| crystal | symmetry | system | lab value | theory | remark | result |
|---|---|---|---|---|---|---|
| YNb3C3 | P-6m2 | +3% biaxial strain in (0001), no Poisson relaxation | - | GGA-PBE | - | mean distance to the nearest neighbour 2.183 Å; shortest distance from Nb to its first shell of neighbours 2.067 Å; longest distance from Nb to its first shell of neighbours 2.333 Å |
| TaVC2 | P-6 | - | - | MACE-MPA-0 (machine-learned potential) | - | shear modulus (Hill average) 33.75 GPa; Young's modulus (Hill average) 96.52 GPa; elastic constant C11 219.4 GPa; elastic constant C12 213.7 GPa; elastic constant C13 198.1 GPa; elastic constant C33 539.3 GPa |
| Mn6GaCuN2 | Fm-3m | - | - | DFT-LDA | - | spin polarisation near the Fermi level 13.38 %; largest spin moment on one atom 0.747 μB |
| GaAl2P3 | P3m1 | - | - | MACE-MPA-0 (machine-learned potential) | - | energy of formation -0.56 eV per atom |
| RuNiGaAl | P4mm | (001) biaxial strain, ε = -3% | - | GGA-PBEsol | - | lattice constant a 2.897 Å; lattice constant c 5.824 Å; density 8.713 g/cm³; mean distance to the nearest neighbour 2.499 Å; shortest distance from Ni to its first shell of neighbours 2.485 Å; longest distance from Ni to its first shell of neighbours 2.912 Å |
| ordered Mg0.25Zn0.75O | P3m1 | (0001) biaxial strain, ε = +2.4% | - | rigid-ion Morse (force field) | - | energy relative to the unstrained cell 5.931 meV/atom; mean in-plane stress, positive in tension 2.863 GPa |
| In2PSb | P3m1 | - | - | LDA (VWN) | - | calculated band gap 0.00 eV |
| BaReSbBi | I4/mmm | - | - | PW91 | - | calculated band gap 0.00 eV |
| CuFe | P-6m2 | (10-10) biaxial strain, ε = -3% | unstrained CuFe (alloy, Fm-3m): saturation moment per atom = 1.162 μB (0 K, saturation magnetization) | r2SCAN meta-GGA | - | net moment 1.38 μB per atom |
| PdAuBi8 | C222 | in the unit cell of PdAuSn8 | - | GGA-PBEsol | - | mean distance to the nearest neighbour 2.810 Å; mean distance from the Bi site to its 4 nearest neighbours 2.928 Å |
| Ti4Co7Ge3Si3 | R3m | under an applied pressure of 2 GPa | - | r2SCAN meta-GGA | - | change in volume -0.988 % |
| KInClBr | P4mm | - | - | HSE06@PBE | - | calculated smallest direct gap 3.671 eV |
| ScPb2NbO6 | Pmm2 | +0.8% uniaxial strain along [010] | - | TPSS | - | volume 14.0 Å³ per atom |
| SnSb2Te4 | - | sheet, +2.4% biaxial strain in its plane | - | GGA-PBE | - | electron affinity 4.64 eV |
| Fe8Co5Ni3 | P2/m | +1.6% biaxial strain in (001), no Poisson relaxation | - | MACE-MPA-0 (machine-learned potential) | doubtful: it relaxed to a cell whose proportions differ from the given one's by over 8% | energy relative to the unstrained cell 7.853 meV/atom; mean in-plane stress, positive in tension 6.502 GPa |
| HgCd3S2Te2 | P3m1 | - | - | PET-OMat-S (machine-learned potential) | - | lowest optical phonon at the zone centre (negative if imaginary) 13.88 cm⁻¹ |
| wurtzite GaP | P6_3mc | (0001) biaxial strain, ε = -1.5% | GaP (P63mc): band gap = 2.19 eV (nanostructure, film, 10 K, photoluminescence excitation) | GGA-PBE | - | calculated smallest direct gap 1.536 eV |
| Li2TaSbO6 | R-3 | - | - | GGA-PBE | doubtful: it includes the strain energy of another functional's geometry | energy of formation -2.08 eV per atom |
| Ge2TeSe | Pmc21 | +2.4% biaxial strain in the (001) plane | - | rVV10 | - | volume 28.6 Å³ per atom |
| 1T-SnS2 | - | - | band gap = 2.3 eV (hexagonal) | HSE06@PBE | - | calculated band gap 2.05 eV |
| CoPd | C2/m | - | CoPd (phase not stated): saturation moment per atom = 1.16 μB | GGA-PBEsol | - | net moment 1.11 μB per atom |
| LaPt2GeSi | Pmm2 | - | - | PET-OMat-S (machine-learned potential) | - | shear modulus (Hill average) 33.69 GPa; Young's modulus (Hill average) 92.98 GPa |
| YSc3AlN5 | Cm | (010) biaxial strain, ε = +0.5% | - | GGA-PBEsol | - | lattice constant a 10.00 Å; lattice constant b 4.513 Å; lattice constant c 7.067 Å; density 4.668 g/cm³; mean distance to the nearest neighbour 2.152 Å; shortest distance from N to its first shell of neighbours 2.058 Å |
| InAlO3 | R3m | - | - | GGA-PBEsol | - | lattice constant a 3.246 Å; lattice constant c 17.96 Å; density 5.768 g/cm³; mean distance to the nearest neighbour 1.939 Å; shortest distance from Al to its first shell of neighbours 1.874 Å; longest distance from Al to its first shell of neighbours 1.895 Å |